Computed values

| Formula | Space group | expt. | Functional | Result |
|---|---|---|---|---|
| ZnInAsTe | R3m | - | r2SCAN, from the elastic constants | longitudinal elastic wave velocity of the polycrystalline aggregate 3.98 km/s; S-wave velocity V_S of the polycrystalline aggregate 2.17 km/s; Debye characteristic temperature from elastic data 234 K |
| Sc4MgIn3 | I4/mmm | - | r²SCAN | mean atomic volume 22 Å3/atom |
| Ta2NiAs | P21/m | - | r2SCAN+rVV10 | mean atomic volume 15 Å3/atom |
| Dion–Jacobson RbCa₂Nb₃O₁₀ | - | volume = 13.88 Å³/atom (298 K, diffraction) | r²SCAN | mean atomic volume 14 Å3/atom |